DFT results

Compound, Symmetry, Functional, Result, observed
TiW, R-3m, DFT-PBE, ΔHf 0.25 eV atom⁻¹, -
BeO, F-43m, DFT-r2SCAN, calculated electronic band gap 7.74 eV, "BeO (wurtzite, P63mc): band gap = 10.6 eV"